Q: What does GGA-PBE give for MoW2Si6 (Fmmm) (remark: without LO-TO splitting)?
A: The ω_max(Γ) is 432 cm-1.

Task: estimate the PET-MAD-S 1.6 (machine-learned potential) result for YScInN3 (Imm2) (remark: without LO-TO splitting).
Answer: ω_max(Γ) 537 cm-1

Task: estimate the MACE-MPA-0 (machine-learned potential) result for CuNiSe2S2 (P2/m) (remark: without LO-TO splitting).
Answer: ω_max(Γ) 366 cm-1

Task: estimate the PET-MAD-S 1.6 (machine-learned potential) result for HfZrCN (P3m1) (remark: without LO-TO splitting).
Answer: ω_max(Γ) 688 cm-1

Task: estimate the PET-OMAD-S+D3(BJ) (machine-learned potential) result for Zn2PBr (R3m) (remark: without LO-TO splitting).
Answer: ω_max(Γ) 371 cm-1

Q: What does PET-OMAD-S+D3(BJ) (machine-learned potential) give for AgAlSSe (Cc) (remark: without LO-TO splitting)?
A: The ω_max(Γ) is 443 cm-1.

Task: estimate the r²SCAN result for AlGaInP3 (Imm2) (remark: without LO-TO splitting).
Answer: ω_max(Γ) 434 cm-1

Task: estimate the GGA-PBEsol result for Zr2HfN3 (C2/m) (remark: without LO-TO splitting).
Answer: ω_max(Γ) 515 cm-1

Task: estimate the SevenNet-0 (machine-learned potential) result for ZnGeN2 (R3m) (remark: without LO-TO splitting).
Answer: ω_max(Γ) 741 cm-1
Experiment gives ZnGeN2 (Pna21) a highest zone-centre phonon of 785.9 cm⁻¹ (single crystal, polarized micro-Raman).

Task: estimate the GGA-PBEsol result for HfW2TiO8 (Cmmm) (remark: without LO-TO splitting).
Answer: ω_max(Γ) 780 cm-1

Task: estimate the GGA-PBE result for TiSiC2 (R3m) (remark: without LO-TO splitting).
Answer: ω_max(Γ) 739 cm-1

Task: estimate the SevenNet-l3i5 (machine-learned potential) result for TaNbB2 (Amm2) (remark: without LO-TO splitting).
Answer: ω_max(Γ) 547 cm-1

Task: estimate the PET-OMat-S (machine-learned potential) result for Al2CuNi (P4/mmm) (remark: without LO-TO splitting).
Answer: ω_max(Γ) 346 cm-1

Q: What does SevenNet-0 (machine-learned potential) give for W3VSi8 (Immm) (remark: without LO-TO splitting)?
A: The ω_max(Γ) is 367 cm-1.

Q: What does PET-OMat-S (machine-learned potential) give for MoSi2C3 (Imm2) (remark: without LO-TO splitting)?
A: The ω_max(Γ) is 744 cm-1.

Q: What does PET-OMat-S (machine-learned potential) give for CoVSi (F-43m) (remark: without LO-TO splitting)?
A: The ω_max(Γ) is 356 cm-1.